compound	space group	theory	bulk modulus [GPa]	measured
Ba2Sr2MnFeTa2O12	#12	DFT-r2SCAN	161	-
ScFe10Co5Be32	#216	DFT-r2SCAN	142	-
Gd2UO6	Immm	DFT-r2SCAN	191	-
iron(II,III) oxide (Fe3O4)	#148	r²SCAN+U	111	Fe3O4 (magnetite, Fd-3m): bulk modulus 183 GPa (static compression)
AuRhS2	#166	DFT-r2SCAN	116	-
Au3AlO4	#2	DFT-r2SCAN	143	-
Cu2NiHfO6	#146	r²SCAN+U	192	-
Sr3C4Te	C2/m	r²SCAN+rVV10	45	-
chromium diboride (CrB2)	#65	DFT-r2SCAN	258	CrB2 (P6/mmm): bulk modulus 240.2 GPa (single crystal, 300 K, rectangular parallelepiped resonance)
HgNiTi2O6	#148	r²SCAN+U	175	-
Ta6C5	#12	DFT-r2SCAN	286	-
B20 manganese monosilicide	#198	DFT-PBEsol	215	bulk modulus 167 GPa (X-ray diffraction in a diamond anvil cell)
orthorhombic silver indium sulfide	-	DFT-r2SCAN	58	AgInS2 (chalcopyrite, I-42d): bulk modulus 54.1 GPa
Na9Ni7Al12O36	#38	DFT-r2SCAN	97	-
CrTa2S2	#139	DFT-r2SCAN	71	-
Mn2Co3	#166	DFT-r2SCAN	149	-